DFT results

| Compound | Symmetry | Case | Functional | Remark | Result | experimental value |
|---|---|---|---|---|---|---|
| Ge2SeTe | P21/m | sheet, 2 layers | DFT-LDA | - | EA 4.2 eV | - |
| rock-salt calcium monotelluride | Fm-3m | (110) surface, 11.1 Å film | DFT-LDA | - | EA 3.2 eV | CaTe (Fm-3m): electron affinity = 3.53 eV (temperature dependence of conductivity and thermionic emission) |
| iron monoboride | Pnma | (001) surface, 7.9 Å film | DFT (PBE) | doubtful: it includes the strain energy of another functional's geometry | specific surface energy 2.8 J/m^2 | - |
| GaIn4Sb5 | R3m | - | PET-OMAD-S (machine-learned potential) | - | lowest zone-centre optic mode frequency (negative when imaginary) 25.86 cm^-1 | - |
| Ca4CTeI2 | C2/m | (010) surface, 4.2 Å film | DFT (PBE) | - | EA 2.3 eV | - |
| NiCoFe2B2 | Fmm2 | (110) surface, 7.2 Å film | DFT (PBEsol) | doubtful: it includes the strain energy of another functional's geometry | specific surface energy 3.0 J/m^2 | - |
| Li2PNO2 | Cmc21 | Sn incorporated on the P sublattice (Sn_P), 1 in 6 | PET-OMat-S (machine-learned potential) | - | substitution energy E_sub 5.5 eV | - |
| B4 magnesium monosulfide | - | - | DFT-LDA | - | average volume per atom 22 A^3/atom | MgS (Fm-3m): volume = 17.61 Å³/atom (diffraction) |
| TiIrSi2 | P21/m | - | DFT (PBE) | doubtful: it includes the strain energy of another functional's geometry | formation enthalpy -0.6 eV atom⁻¹ | - |
| LiNbO3 | C2/c | (001) surface, 19.6 Å film | SevenNet-0 (machine-learned potential) | - | specific surface energy 1.7 J/m^2 | - |
| AgInI2 | I4/mcm | - | DFT (PBEsol) | - | bulk modulus K 24 GPa | - |
| Al3Ag2Ni | P4/mmm | - | DFT (PBE) | - | lattice constant a 2.954 angstrom; c 10.38 angstrom | - |
| GaInSe2 | P-3m1 | sheet, 2 layers | DFT-LDA | - | cleaving energy 0.2 J/m^2 | - |
| BaZrTe6 | Amm2 | sheet, 1 layer | vdW-DF-C09 | - | density of states within about 0.2 eV of the Fermi energy 0.387 states/eV per atom | - |
| indium mononitride | - | (10-10) surface, 12.4 Å film | RPBE | doubtful: it includes the strain energy of another functional's geometry | specific surface energy 1.1 J/m^2 | - |
| Pb2Pd | I4/mcm | (101) surface, 4.5 Å film | MACE-MPA-0 (machine-learned potential) | - | specific surface energy 0.5 J/m^2 | - |
| BiSbSTe2 | R3m | sheet, 1 layer | PBE+D3(BJ) | - | mean NN distance 2.925 angstrom; vertical height h between the lowest and highest atoms 7.258 angstrom; lattice constant a 4.166 angstrom | - |
| Ga2In3Al3P6As2 | P1 | - | r2SCAN+rVV10 | doubtful: it includes the strain energy of another functional's geometry | enthalpy of mixing ΔH_mix from the Cm end members In3GaP3As and Al3GaP3As 2.937 meV atom⁻¹ | - |
| NaGe2N3 | Cmc21 | (110) surface, 15.1 Å film | r2SCAN+rVV10 | - | EA 2.2 eV | - |
| cubic Laves phase W2Hf | - | neutral O interstitial defect (O_i), 24-atom cell | DFT (PBEsol) | - | density of states within about 0.4 eV of the Fermi energy 0.466 states/eV per atom | - |
| boron nitride | - | O incorporated on the N sublattice (O_N) in a sheet, 1 in 16 | DFT (PBEsol) | - | lattice constant a 2.506 angstrom; vertical height h between the lowest and highest atoms 0.000 angstrom; average distance from the dopant site to its 3 nearest neighbors 1.491 angstrom; per-atom area change ΔA/A0 0.082 % | - |
| beta-GaS | P63/mmc | sheet, 2 layers | r2SCAN+D3(BJ) | - | E_vac − E_VBM 6.2 eV | GaS (P63/mmc): ionisation energy = 6.5 eV |
| PtHfGe2 | Pmn21 | (100) surface, 5.7 Å film | r2SCAN meta-GGA | - | computed band gap Eg 0.0 eV | - |
| Al2GaInSb4 | Pmm2 | neutral Sb vacancy defect (Vac_Sb) (next to 2 Al and 2 In), 32-atom cell | PBE+D3 | doubtful: the moment doesn't fit the electron count, so bands are partly filled on this k-mesh | computed HOMO-LUMO gap 0.000 eV | - |
| HgCd3STe3 | R3m | - | r2SCAN meta-GGA | - | mh* (harmonic average over directions) 0.177 m0; G_VRH 14.29 GPa; Young's modulus (Voigt–Reuss–Hill average) 38.38 GPa; C11 68.91 GPa; C12 35.45 GPa; C13 25.09 GPa | - |
| tantalum diarsenide | C2/m | (100) surface, 4.1 Å film | PET-OMat-S (machine-learned potential) | - | specific surface energy 0.9 J/m^2 | - |
| SnSSe | P-3m1 | neutral Sn interstitial, 24-atom cell, from the pure elements | PBE+D3(BJ) | - | formation energy 0.4 eV | - |
| ZnMgO2 | R-3m | - | DFT (PBEsol) | - | average volume per atom 10 A^3/atom | - |
| W2SSe3 | C2/m | - | PBE+D3(BJ) | - | average volume per atom 19 A^3/atom | - |
| RuTiHfN3 | P3m1 | - | DFT (PBE) | - | density of states within about 0.4 eV of the Fermi energy 0.368 states/eV per atom | - |
| silver fluorosulfonate | C2/m | - | PBE+D3(BJ) | - | me* 0.56 m0 | - |
| NiCoSi2 | P21 | (001) surface, 4.5 Å film | revPBE | - | WF 4.5 eV | - |